- GaVO₄ (gallium vanadate) (space group C2/m, no. 12): r2SCAN+U total magnetic moment per atom 0.00 μB/atom
- Ti₂GaC MAX phase: phonons alone in r2SCAN, at 300 K electron MFP at 300 K (r²SCAN, incl. SOC correction if any) 11.7 nm, phonon-limited electrical resistivity at 300 K (r2SCAN, including any spin-orbit correction) 14.70 μΩ·cm
- Zr₈ON₂ (space group C2/m, no. 12): r2SCAN meta-GGA bulk modulus 141 GPa
- Sc₆SbO₁₂ (space group R3̄, no. 148), (213̄4)-oriented surface: r2SCAN meta-GGA surface energy 1.04 J m-2
- BaLa3Se4 (space group P63/mmc): r2SCAN+rVV10 average volume per atom 29.8 Å^3/atom
- ordered SrHf₀.₂₅Ti₀.₇₅O₃ (space group I4mm, no. 107): r2SCAN with the gap of HSE06, with independent particles maximum principal long-wavelength index of refraction 2.13, oscillator energy in the single-oscillator model of refractive index dispersion 7.9 eV
- Ag₂CuAsO₄ (space group P1, no. 1): r2SCAN+rVV10 total magnetic moment per atom 0.00 μB/atom
- KTbCdTe3 (space group Cmcm): HSE06 hybrid DFT frequency of the highest optical mode at Γ calculated with the HSE06 hybrid functional, neglecting LO–TO splitting 166 cm⁻¹, Raman scattering efficiency of the strongest peak above 50 cm⁻¹ (HSE06) 776.2 10⁻⁹ per cm and steradian, total Raman scattering efficiency above 50 cm⁻¹ (HSE06, LO modes excluded) 1987.1 10⁻⁹ per cm and steradian, fraction of the total integrated Raman intensity in the strongest peak (HSE06) 39 %, ω of the strongest Raman mode in HSE06 124 cm⁻¹
- AgAlSiTe4 (space group I-4), (211) surface: r2SCAN meta-GGA surface energy 0.44 J m-2
- MgHg2Se3 (space group Imm2): r2SCAN meta-GGA average volume per atom 28.4 Å^3/atom
- bcc cobalt: OFR2 maximum on-site magnetic moment 1.90 Bohr magnetons, magnetization 1.97 T, abs((N_↑ − N_↓)/(N_↑ + N_↓)) at EF 75 %, ferromagnetic stabilization energy relative to the lowest competing magnetic order 280 meV per magnetic atom; vs experimental value: Co (Im-3m): ordered moment = 1.7 μB (film, for Co); Co (bcc, Im-3m): saturation magnetisation = 0.901 T (1.1 nm film on GaAs(001))
- LiTbS₂ (lithium terbium sulfide) (space group R3̄m, no. 166): HSE06 hybrid DFT (remark: 4f levels left out) calculated direct band gap 3.87 eV
- NiGeO₃ (space group R3̄, no. 148): r2SCAN+U, with HSE06's ε∞ maximum phonon frequency ω_max at Γ (with NAC) 728 cm⁻¹
- BiSbTeSe₂ (space group R3m, no. 160): HSE06+D3 calculated direct band gap 0.52 eV, calculated density 7.35 g/cm³, signed distance to the hull of all other phases (positive above) -3 meV atom⁻¹; vs experimental value: BiSbTeSe2 (alloy, R-3m): band gap = 0.26 eV (5 K, onset of infrared transmittance)
- chalcopyrite CuGaS2 (space group I-42d): HSE06+D3 average volume per atom 18.2 Å^3/atom; vs experimental value: volume = 18.72 Å³/atom (diffraction)
- Nd₃AsSe₂ (space group Immm, no. 71), temperature: 1200: PET-OMat, by classical dynamics at 300 K linear thermal expansion coefficient at 300 K from molecular dynamics with a universal interatomic potential 13.1 ×10⁻⁶ K⁻¹
- Cd4ZnS5 (space group R3m): HSE06 hybrid DFT calculated direct band gap 2.19 eV, calculated density 4.60 g/cm³, signed distance to the hull of all other phases (positive above) 21 meV atom⁻¹
- NdCd₆ intermetallic (space group P4/mmm, no. 123): r2SCAN meta-GGA enthalpy of formation -0.20 eV per atom
- Li₂PtO₂ (lithium platinum oxide) (space group Immm, no. 71): r2SCAN's bands fitted to HSE06's (with spin-orbit coupling) input bandgap (HSE06+SOC) 3.48 eV
- Tl2TeI6 (space group P21/c): G0W0 with spin-orbit coupling calculated electronic band gap 2.23 eV; vs experimental value: optical gap = 1.47 eV (optical)
- hexagonal Laves phase NbCr₂: r2SCAN meta-GGA calculated density 7.90 g/cm³, signed distance to the hull of all other phases (positive above) 167 meV atom⁻¹, energy of cohesion 4.28 eV per atom, total DOS at the Fermi energy 0.89 per eV per atom; vs experimental value: density = 7.6 g/cm³ (C14)
- Y₃Au₄Ga₇ intermetallic (space group C2/m, no. 12): r2SCAN meta-GGA bulk modulus 100 GPa
- BaSr₂Y₂Cu₂PtO₁₀ (space group Cm, no. 8): Boltzmann equation in the hybrid HSE06 (remark: without scattering by spins) ratio of the largest to the smallest principal lattice thermal conductivity at 300 K calculated with the HSE06 hybrid functional 1.58, HSE06 lattice thermal conductivity along the least conductive direction at 300 K 1.53 W m⁻¹ K⁻¹, orientationally averaged κph at T = 300 K from the BTE with HSE06 force constants 2.09 W m⁻¹ K⁻¹
- W₅Si₃ (pentatungsten trisilicide) (space group I4/mcm, no. 140): r2SCAN meta-GGA hyperbolic bandwidth 0.00 eV, metric chroma (C*) 5, CIELAB lightness 77, redness (a*) 4, b* 2, minimum principal-axis plasma energy ħω_p,min 3.51 eV